We ran PBEsol on trigonal ordered Sb<sub>2</sub>Te<sub>0.5</sub>Se<sub>0.5</sub> (P-3m1) and found that its theoretical band gap is 0.00 eV. When rhombohedral ordered Sc<sub>0.5</sub>In<sub>0.5</sub>N (R-3m) is calculated with HSE03, the theoretical band gap is 2.83 eV. When monoclinic GeSb<sub>2</sub>SeTe<sub>3</sub> (Cm) is calculated with HSE06@PBE (remark: doubtful: the step to a band edge, which was taken from another method's bands, may not hold here), the theoretical band gap is 0.30 eV. When RuCo4Si10 (Immm) (+1.5% biaxial strain in the (001) plane) is calculated with PBEsol, the theoretical band gap is 0.00 eV. When rhombohedral InAlSe<sub>3</sub> (R-3c) is calculated with mBJ, the theoretical band gap is 0.71 eV. When trigonal ScInAlN<sub>3</sub> (P3m1) is calculated with HSE06, the theoretical band gap is 2.93 eV. We ran HSE06@PBE on orthorhombic BaMgHfZrO<sub>6</sub> (Pmmm) and found that its theoretical band gap is 3.52 eV. We ran HSE06@PBE on monoclinic SnGe<sub>4</sub>SeTe<sub>4</sub> (Cm) ((010)-plane biaxial strain: -2%) (remark: doubtful: the k-points may have missed a band edge, or a crossing of bands) and found that its theoretical band gap is 0.55 eV. When cubic perovskite barium metagermanate (Pm-3m) (4 GPa) is calculated with LDA (VWN), the theoretical band gap is 0.00 eV. When trigonal CoPd<sub>2</sub>Si<sub>6</sub> (P-3m1) is calculated with rSCAN, the theoretical band gap is 0.00 eV. When trigonal Nb<sub>6</sub>CN<sub>2</sub> (P-3m1) ((0001)-plane biaxial strain: -2%) is calculated with r2SCAN, the theoretical band gap is 0.00 eV. We ran WC on griceite (lithium fluoride) (+1.6% axial strain in the [001] direction) and found that its theoretical band gap is 9.02 eV. Experimentally, unstrained LiF (NaCl structure, Fm-3m) has a band gap of 13.6 eV. We ran r2SCAN on orthorhombic InGa<sub>2</sub>AlSb<sub>4</sub> (Pmm2) ((001)-plane biaxial strain: -1.6%) and found that its theoretical band gap is 0.60 eV. We ran HSE03 on trigonal Cu<sub>2</sub>InGaO<sub>4</sub> (P-3m1) ((10-10)-plane biaxial strain: +0.8%) and found that its theoretical band gap is 1.38 eV. When Cd2SeTe (R3m) is calculated with AM05, the theoretical band gap is 0.24 eV. We ran HSE06@PBE on Mg2CdGe3O6 (Cm) (at 6 GPa) and found that its theoretical band gap is 1.79 eV. When FeYAsS (P4/nmm) (spins ferromagnetic) is calculated with PW91, the theoretical band gap is 0.00 eV. We ran HSE06 on tetragonal Cs<sub>2</sub>AuInBr<sub>6</sub> (I4/mmm) (same cell size and shape as Cs<sub>2</sub>AgInBr<sub>6</sub>) and found that its theoretical band gap is 0.93 eV. When monoclinic ordered CoGe<sub>0.5</sub>Si<sub>0.5</sub> (P2<sub>1</sub>) (+0.75% axial strain in the [100] direction) is calculated with PBEsol, the theoretical band gap is 0.00 eV. We ran r2SCAN+D4 on rhombohedral LiSbO<sub>3</sub> (lithium metaantimonate) (R-3) (same cell size and shape as LiBiO<sub>3</sub>) and found that its theoretical band gap is 2.79 eV. We ran r2SCAN+rVV10 on tetragonal Li<sub>2</sub>ZnSnS<sub>4</sub> (I-4) and found that its theoretical band gap is 2.68 eV. When Li2ZnSnS4 (Pc) is measured, the band gap is 2.87 eV (powder, diffuse reflectance). When tetragonal Sc<sub>5</sub>In<sub>2</sub>N<sub>7</sub> (I4/mmm) ((001)-plane biaxial strain: -1.5%) is calculated with PBEsol (remark: doubtful: the gap is so narrow that the bands may be crossed or inverted), the theoretical band gap is 0.06 eV. When a two-dimensional (2D) nanosheet of SnO (tin(II) oxide) is calculated with r2SCAN, the theoretical band gap is 3.43 eV. We ran HSE06 on rhombohedral Y<sub>3</sub>AlN<sub>4</sub> (R-3m) and found that its theoretical band gap is 1.30 eV.